tetragonal titanium(II) hydride by DFT-r2SCAN → calculated band gap 0.00 eV; vs experiment: TiH2 (Fm-3m): band gap 0 eV (metallic, no gap)
trigonal Y2GaAl3N6 (No. 156) by HSE03 → calculated band gap 1.42 eV
rhombohedral GaAl3O6 (No. 146), +2.4% isotropic strain within the (0001) plane by GW (G0W0 from PBE) → calculated band gap 6.24 eV; vs experiment: GaAl3O6 (alloy, R-3c): band gap 7.88 eV (film, XPS energy-loss onset)
rhombohedral rubidium hexafluoridobromate(V) (No. 148) by PBE0@PBE → calculated band gap 6.05 eV
HfTaTe4, sheet, +3% biaxial strain in its plane by DFT-PBE → calculated band gap 0.00 eV
ZnCd3S4 (Cm), +1% uniaxial strain along [001] by HSE06@PBE → calculated band gap 2.27 eV
rhombohedral AsSb3Se2Te4 (No. 160) by PBE+D3(BJ) (remark: doubtful: the gap is so narrow that the bands may be crossed or inverted) → calculated band gap 0.07 eV
hexagonal WMoSe2Te2 (No. 187), +2% [11-20] uniaxial strain by GW (G0W0 from LDA) (remark: doubtful) → calculated band gap 0.84 eV
rhombohedral MgZnSe2 (No. 166) by HSE06@PBE → calculated band gap 1.10 eV
tetragonal Tl2ClBr (No. 99) by HSEsol → calculated band gap 2.66 eV
monoclinic SrCaNi4As4 (No. 12), under uniaxial strain of +3% in the [100] direction, other dimensions fixed by DFT-PBEsol → calculated band gap 0.00 eV
rhombohedral ScVC2 (No. 166), +0.75% isotropic strain within the (0001) plane by r2SCAN+rVV10 → calculated band gap 0.00 eV